Calculated properties

| Formula | Space group | Case | Theory | Remark | Result | experimental value |
|---|---|---|---|---|---|---|
| monoclinic francium thallium iodide Fr2Tl3I5 | C2/m, No. 12 | neutral thallium vacancy defect (VTl) (5-fold site), supercell of 30 atoms | HSE06 | - | calculated largest gap near E_F 3.534 eV; calculated gap between the highest occupied and lowest unoccupied levels 0.000 eV | - |
| orthorhombic perovskite LaGaO3 | - | aluminum replacing gallium (AlGa), 12.5% Al substitution | DSH | - | calculated largest gap near E_F 6.777 eV; calculated gap between the highest occupied and lowest unoccupied levels 6.777 eV | undoped LaGaO3 (orthorhombic perovskite, Pnma): band gap = 4.4 eV |
| trigonal Mg2SiO4 | P-3m1, No. 164 | tin replacing silicon (SnSi), 25% Sn substitution | r²SCAN | - | calculated largest gap near E_F 4.010 eV; calculated gap between the highest occupied and lowest unoccupied levels 4.010 eV | undoped Mg2SiO4 (Pnma): optical gap = 8.4 eV (optical absorption and reflectivity) |
| trigonal InGa3Te3Se | P3m1, No. 156 | - | rev-vdW-DF2 | - | calculated largest gap near E_F 0.324 eV; calculated gap between the highest occupied and lowest unoccupied levels 0.324 eV | - |
| La3CuSnSe7 | P63 | As substituting for Se (site 1 of 3), 1 in 14 | PBEsol+U | - | calculated largest gap near E_F 0.983 eV; calculated gap between the highest occupied and lowest unoccupied levels 0.000 eV | - |
| monoclinic Ga2S3 | - | tellurium replacing sulfur (TeS) (site 2 of 3), substituted fraction x = 1/18 | vdW-DF2 | - | calculated largest gap near E_F 1.051 eV; calculated gap between the highest occupied and lowest unoccupied levels 1.051 eV | undoped Ga2S3 (Cc): band gap = 3.4 eV |
| orthorhombic magnesium manganese oxide Mg2MnO3 | Immm, No. 71 | gold replacing manganese (AuMn), substituted fraction x = 1/6 | PBEsol | doubtful: it relaxed to a cell whose proportions differ from the given one's by over 8% | calculated largest gap near E_F 0.268 eV; calculated gap between the highest occupied and lowest unoccupied levels 0.268 eV | - |
| triclinic ZnIn3AsTe4 | P1, No. 1 | copper replacing zinc (CuZn), substituted fraction x = 1/4 | WC | - | calculated largest gap near E_F 0.544 eV; calculated gap between the highest occupied and lowest unoccupied levels 0.000 eV | - |
| tungsten molybdenum sulfide WMo2S6 | - | chromium replacing tungsten (CrW) in a sheet, substituted fraction x = 1/4 | TPSS | - | calculated largest gap near E_F 1.314 eV; calculated gap between the highest occupied and lowest unoccupied levels 1.314 eV | - |
| wolframite-type ScNbO4 | P2/c | As substituting for Sc, 1 in 4 | TM | - | calculated largest gap near E_F 2.453 eV; calculated gap between the highest occupied and lowest unoccupied levels 2.453 eV | undoped ScNbO4 (monoclinic wolframite-type, P2/c): band gap = 4.8 eV (powder, UV-vis diffuse reflectance) |
| monoclinic Zn2Sn2P3Sb | C2, No. 5 | lithium replacing zinc (LiZn), 25% Li substitution | AM05 | - | calculated largest gap near E_F 0.384 eV; calculated gap between the highest occupied and lowest unoccupied levels 0.000 eV | - |
| ullmannite-type IrSbSe | P2_13, No. 198 | - | r²SCAN | - | calculated largest gap near E_F 1.463 eV; calculated gap between the highest occupied and lowest unoccupied levels 1.463 eV | - |
| AuBiO2 | C2/m | - | r2SCAN+D3(BJ)-ATM | - | calculated largest gap near E_F 1.375 eV; calculated gap between the highest occupied and lowest unoccupied levels 1.375 eV | - |
| monoclinic Ga6PAs4Sb | Cm, No. 8 | neutral gallium self-interstitial (Ga_{i}), supercell of 36 atoms | HSE06 | - | calculated largest gap near E_F 0.810 eV; calculated gap between the highest occupied and lowest unoccupied levels 0.000 eV | - |
| tetragonal lithium calcium hafnium fluoride Li2CaHfF8 | I-4, No. 82 | chlorine replacing fluorine (ClF) (next to 1 Hf and 1 Li), substituted fraction x = 1/32 | r2SCAN+rVV10 | - | calculated largest gap near E_F 6.164 eV; calculated gap between the highest occupied and lowest unoccupied levels 6.164 eV | - |
| melilite-type Sr2MnGe2OS6 | - | indium replacing germanium (InGe), substituted fraction x = 1/8 | HSE06 | not the ground state; doubtful: the k-mesh, or the interpolation on it, may be too coarse | calculated largest gap near E_F 2.571 eV | undoped Sr2MnGe2OS6 (tetragonal, P-421m): band gap = 3.2 eV |